First-principles data

tetragonal ZrNbTe₈ (P4/mcc) was studied in r2SCAN+rVV10, where its bulk elastic modulus equals 38 GPa.
Within r²SCAN, defect chalcopyrite HgGa2S4 (I-4) is found to have a bulk elastic modulus of 44 GPa. As measured, it has a bulk modulus of 48.1 GPa (defect chalcopyrite, powder, high-pressure experiment).
Ni3SiTe5 (P31m) was studied in DFT-LDA, where its bulk elastic modulus equals 57 GPa.
cubic DyOF (F4̄3m) was studied in r²SCAN, where its bulk elastic modulus equals 164 GPa.